Cd3 Hg2 S3 Te2 (I-4m2) / r2SCAN / elastic modulus C33: 58.52 GPa / elastic modulus C44: 13.53 GPa / Poisson's ratio (Hill): 0.385 / v_L (polycrystal): 3.309 km s⁻¹ / shear sound speed (polycrystalline): 1.433 km s⁻¹ / θ_D from elastic constants: 156.3 K
Al3S4 (Cmmm) / HSE06 / N(E) within ~0.2 eV of E_F: 0.117 states/eV per atom
lead hydride (PbH4) (C2/c) / HSE06+D3 / calculated minimum direct band gap: 5.282 eV
Al4 In1 N2 P3 (R3m), +1% (0001) biaxial strain / evGW0@r²SCAN / calculated minimum direct band gap: 1.009 eV
BaTeF6 (C2) / WC / formation energy from the elements: -2.91 eV per atom
mercury rhodium fluoride (HgRhF6) (R-3) / HSE06 / maximum site-projected spin moment: 0.689 μB
C6H11NO5 (P1) / r²SCAN+D3(BJ) / average volume per atom: 7.9 Å³/atom; vs lab value: volume 8.15 Å³/atom (150 K, diffraction)
intermetallic Co4RuNi (P-6m2) / PBEsol (remark: without LO-TO splitting) / ω_max(Γ): 306 cm-1